Within DFT (r2SCAN), HgZn2Cd2STe4 [P1] (P1 order with 56% unlike pairs) is found to have a V/N of 30.2 Å³/atom. Au6BiIn2 [C2/m, #12] was studied in DFT-PBEsol, where its V/N equals 19.5 Å³/atom. Ni5Sc4Y [P4/mmm, #123] was studied in DFT-PBEsol, where its V/N equals 15.9 Å³/atom. Within SevenNet-0+D3(BJ) (machine-learned potential), Be2F8Na2Sr [R-3m, #166] is found to have a V/N of 11.6 Å³/atom. Within DFT-PBEsol, La6CoSn2 [P-62m] is found to have a V/N of 29.0 Å³/atom. Al7As5Sb2 [R3m] was studied in DFT (r2SCAN), where its V/N equals 24.7 Å³/atom. Within PET-OMat-S (machine-learned potential), InSc2Se [R-3m, #166] (+1.5% uniaxial strain along [11-20]) is found to have a V/N of 22.8 Å³/atom. Within DFT-PBEsol, Al2As3B [Imm2, #44] is found to have a V/N of 19.5 Å³/atom. Within DFT (LDA), BiI6InK2 [R3, #146] is found to have a V/N of 42.5 Å³/atom. Ba2Ag2TiSe4S [Cm] was studied in DFT-PBEsol, where its V/N equals 24.3 Å³/atom. Within HSE06+D3, selenious anhydride [P212121, #19] (at 3 GPa) is found to have a V/N of 13.4 Å³/atom. In experiments on SeO2 (P42/mbc) at ambient pressure, the volume is 14.65 Å³/atom (173 K, diffraction). SnSeS [P2/m] was studied in DFT (r2SCAN), where its V/N equals 25.7 Å³/atom. Within DFT-PBEsol, AuC2GeMo4 [P-6m2, #187] (-0.8% uniaxial strain along [11-20]) is found to have a V/N of 13.3 Å³/atom. Within DFT (r2SCAN), ZrPd2O6 [P-31m] is found to have a V/N of 11.3 Å³/atom. Within HISS, C2Nb3 [Cmcm, #63] is found to have a V/N of 12.3 Å³/atom. Within DFT-PBEsol, hexagonal close-packed lutecium is found to have a V/N of 27.5 Å³/atom. As measured, Lu (P63/mmc) has a volume of 29.69 Å³/atom (diffraction).